r2SCAN run on cubic perovskite caesium calcium fluoride [#221] finished: calculated band gap Eg = 8.05 eV
HSE06 run on Cu2CdSiSe3S [Pmn21] finished: calculated band gap Eg = 1.83 eV
r2SCAN run on La3Ti2N6 [#139] finished: calculated band gap Eg = 0.00 eV
HSE06 run on BeAl2SiN4 [#7] finished: calculated band gap Eg = 6.42 eV
HSE06 run on Rb2Sn(SeO4)2 [R-3m] finished: calculated band gap Eg = 4.42 eV
r2SCAN run on Hf36AgSi17C18 [#187], nonmagnetic calculation finished: calculated band gap Eg = 0.00 eV
HSE06 run on zinc orthosilicate [#148] finished: calculated band gap Eg = 4.83 eV; vs experimental value: band gap 5.4 eV (willemite)
r2SCAN+rVV10 run on tI32-BaGe3 finished: calculated band gap Eg = 0.00 eV; vs experimental value: band gap 0 eV (a metal, no gap)